Computed values

Crystal  Symmetry  System  Method  Calculated band gap [eV]  lab value
Pt4GeSi3  P21/m, monoclinic  -  PBEsol  0.00  -
SnSSe  P2/m, monoclinic  +2% uniaxial strain parallel to [001]  LDA  0.46  SnSSe (alloy, P-3m1): band gap 1.59 eV (nanostructure, diffuse reflectance)
Cs2AuInI6  Pmn21, orthorhombic  -  HSE06@PBE  1.05  -
InGaP2  P-4m2, tetragonal  -  HSEsol  1.77  InGaP2 (phase not stated): band gap 1.83 eV (p-type)